Calculated properties

compound	symmetry	case	functional	result	measured
Mn2O7	Cmm2, no. 35	treated as non-magnetic	DFT-PBE	calculated E_gap 1.8 eV	-
RbNiPO4	Pna21	-	r2SCAN+U	magnetic moment per atom 0.0 μ_B/atom	-
TlMg4AsSe4	R3m	-	r2SCAN+rVV10	ΔHf -1.1 eV/atom	-
Al5Ba2Si3	P4mm, no. 99	treated as non-magnetic	DFT-r2SCAN	ΔHf -0.3 eV/atom	-
NiPtTi2	Fm-3m, no. 225	-	DFT-r2SCAN	cell volume per atom 15 Å³/atom	-
CrO6SmTe	P-31c, no. 163	-	r2SCAN+U	cell volume per atom 13 Å³/atom	-
AgF6Sb	R-3, no. 148	-	r2SCAN+rVV10	cell volume per atom 15 Å³/atom	AgF6Sb (Ia-3): volume 14.70 Å³/atom (diffraction)
CrO	P42/mmc, no. 131	start: HSE06	G0W0@HSE06	Eg (G0W0/HSE06) 2.95 eV; G0W0/HSE06 lowest spin-allowed direct bandgap 2.95 eV; CBM spin splitting ΔE_CBM (G₀W₀/HSE06) 0.00 eV; VBM exchange splitting ΔEex (G₀W₀/HSE06) 0.00 eV	-
Ir7V2	Cmmm, no. 65	-	DFT-PBE	modulus of rigidity 210.7 GPa; elastic modulus (E) 519 GPa	-
N7Na7Re2	P-1, no. 2	-	DFT-r2SCAN	magnetic moment per atom 0.0 μ_B/atom	-
CdH2O2	Pmn21, no. 31	-	DFT-r2SCAN	calculated minimum direct band gap 2.36 eV	-
Bi4Rh6Sr	P-6m2, no. 187	-	DFT-r2SCAN	cell volume per atom 20 Å³/atom	-
CuO4Rb4	C2/m, no. 12	-	DFT-r2SCAN	D_calc 4.31 g/cm3; decomposition energy ΔEd (compound minus competing phases) 38 meV/atom; cohesive energy 3.13 eV/atom	-
AuLiMgSn	F-43m, no. 216	-	DFT-r2SCAN	cell volume per atom 19 Å³/atom	volume 16.89 Å³/atom (diffraction)
Be2N3Nb	C2/c, no. 15	-	DFT-r2SCAN	magnetic moment per atom 0.0 μ_B/atom	-
AlH4K	I41/amd, no. 141	-	DFT-r2SCAN	D_calc 1.14 g/cm3; decomposition energy ΔEd (compound minus competing phases) 25 meV/atom; cohesive energy 2.55 eV/atom	AlH4K (phase not stated): density 1.28 g/cm³ (experimental density, tetragonal)